When cadmium beryllium selenide (CdBeSe2) in Pna2_1 is calculated with r2SCANh, the theoretical band gap is 3.0 eV.
When Nb3Mo3AlSn in Pmm2 is calculated with r2SCAN+rVV10, the ratio of the second-greatest to the greatest of the three principal plasma energies is 0.85, the share of sunlight that a flat surface absorbs is 39 %, the transmittance of daylight through a film 10 nm thick is 16 %, the plasmonic quality −ε1/ε2 at 633 nm is 0.00, the reflectance at 633 nm is 56 % and the contrast of the reflectance between polarisations at 633 nm is 1 points.
We ran r2SCAN+rVV10 on Ag4 Ba4 Si2 Te9 in Pbam and found that its magnetic moment is 0.0 μB per atom.
We ran r2SCAN, from the Fermi surface on the Ac-Pt compound AcPt3 in Pm-3m and found that its mean plasma frequency is 5.01 eV.
We ran r2SCAN+U, with a whole hole on Br2 Ni5 O12 Se4 in P-1 (element: O, hole: whole) and found that its first inflection of the O K edge in r2SCAN+U is 531.8 eV, its first peak of the O K edge in r2SCAN+U is 532.48 eV, its cross-section at the first peak of the O K edge in r2SCAN+U is 1.611 Mb and its tallest peak of the O K edge in r2SCAN+U is 532.5 eV.
We ran DFT (r2SCAN) on magnesium zinc sulfide (Mg2ZnS3) in Cc and found that its shear modulus is 25 GPa and its Young's modulus is 66 GPa.
When ZnGa2S4 in P-42m is calculated with DFT (r2SCAN), the lattice thermal conductivity along a at 300 K by the Boltzmann equation in r2SCAN is 16.70 W/(m K), the lattice thermal conductivity along b at 300 K by the Boltzmann equation in r2SCAN is 16.70 W/(m K), the lattice thermal conductivity along c at 300 K by the Boltzmann equation in r2SCAN is 14.10 W/(m K), the free path beyond which half of the heat is carried at 300 K by the Boltzmann equation in r2SCAN is 131.0 nm, the mean lattice thermal conductivity with one isotope of each element at 300 K by the Boltzmann equation in r2SCAN is 16.53 W/(m K) and the share of the heat-carrying phonons' scattering that is by four-phonon collisions at 300 K by the Boltzmann equation in r2SCAN is 7.0 %.
We ran r2SCAN+rVV10 on Ni2CoSe4 in Cm and found that its density is 7.07 g/cm³, its energy above competing phases is 51 meV/atom, its cohesive energy is 4.00 eV/atom and its states at Fermi level is 0.42 per eV per atom.
We ran r2SCAN+rVV10 on NiAs-type MgS in P6_3/mmc and found that its bulk modulus is 81 GPa. In experiments on MgS (Fm-3m), the bulk modulus is 78.9 GPa (powder, high-pressure equation of state).
We ran DFT-PBEsol on palladium selenide (Pd3Se2) in R32 and found that its resistivity at 300 K of a square wire 8 nm wide is 42.4 μΩ cm.
When Ge2 O6 Zr1 in P-31m is calculated with r2SCAN+rVV10, the lattice thermal conductivity in its best direction at 300 K by the Boltzmann equation in r2SCAN is 19.15 W/(m K).
We ran r2SCAN with the gap of HSE06, with independent particles on orthorhombic MgSiN2 in Pna21 and found that its film's extinction coefficient k at 633 nm is 0.00 and its film's refractive index n at 633 nm is 1.99.
We ran G0W0@PBEsol on B2 FeCo in Pm-3m and found that its lifetime of electrons at 2 eV by G0W0 from PBEsol is 3.0 fs, its inelastic mean free path of electrons at 2 eV by G0W0 from PBEsol is 2.0 nm, its inelastic mean free path of electrons at 5 eV by G0W0 from PBEsol is 1.2 nm, its lifetime of holes at 2 eV by G0W0 from PBEsol is 6.7 fs, its inelastic mean free path of holes at 2 eV by G0W0 from PBEsol is 1.3 nm and its ratio of majority to minority electrons' paths at 2 eV by G0W0 from PBEsol is 19.0.
We ran r2SCAN+rVV10 on As1 F6 Li1 in R-3 and found that its volume is 11 Å³ per atom.
When C-type GaP3O9 in Cc is calculated with DFT (r2SCAN), the static dielectric constant is 6.
When Mn7 O24 P6 in P-1 is calculated with DFT (r2SCAN), the formation energy is -2.3 eV per atom.